DFT results

orthorhombic ClKO4, (001)-oriented surface, 7.3 Å film; PET-MAD-S 1.6+D3(BJ) (machine-learned potential); E_surf: 0.24 J m⁻²
monoclinic intermetallic Li2MgAg4Cd in C2/m; LDA; calculated electronic band gap: 0.00 eV
rhombohedral gallium aluminum indium oxide (Ga4Al3InO12) in R3; MACE-MPA-0 (machine-learned potential); enthalpy of formation: -2.36 eV per atom
trigonal vanadium molybdenum nitride (VMoN2) in P-3m1, (10-10)-oriented surface, 9.6 Å film; PBEsol; E_vac − E_F: 4.42 eV
hexagonal GeSiTi2 in P-6m2, (010)-oriented surface, 3.5 Å film; PBE (remark: doubtful); electronic DOS in a window of about ±0.2 eV centered on the Fermi energy: 0.439 states/eV per atom
calcite-type titanium(III) borate; PBE; crystal density: 3.704 g/cm³; average distance from each atom to its closest neighbor: 1.527 angstrom; unit cell dimension a: 4.702 angstrom; lattice parameter c: 14.99 angstrom; mean bond length at the Ti site for 6-fold coordination: 2.080 angstrom; vs measured: a = 4.672, c = 14.949 Å (diffraction)
Bi3Sb3Se4Te5, neutral Se vacancy (next to 2 Bi and 4 Sb) in a sheet, 30-atom cell; PBE (remark: doubtful); E_vac − E_F: 4.28 eV
LiZrNbCu in Pmm2; r²SCAN; electronic DOS in a window of about ±0.4 eV centered on the Fermi energy: 0.768 states/eV per atom
SrMgSeTe in R3m; AM05; cell volume per atom: 28.3 Å³/atom
WPtPd in Imm2, (100) surface, 5.5 Å film; EAM (force field); E_surf: 2.27 J m⁻²
cubic copper in Fm-3m; LDA; unit cell dimension a: 3.525 angstrom; vs measured: a = 3.61 Å (cubic)
monoclinic STeW in C2/m, nanosheet, 2 layers; HSE06; calculated electronic band gap: 1.44 eV
monoclinic C3GeSi3Sn in Cm; PBEsol; minimum nearest-neighbour distance: 1.913 angstrom
monoclinic intermetallic ZrScAg3Hg3 in Pm; PBEsol; cell volume per atom: 19.2 Å³/atom
monoclinic silver diphosphide in P21/c, (001)-oriented surface, 3.6 Å film; PBEsol; E_vac − E_F: 5.15 eV
cubic gold in Im-3m; r²SCAN; electronic DOS in a window of about ±0.4 eV centered on the Fermi energy: 0.259 states/eV per atom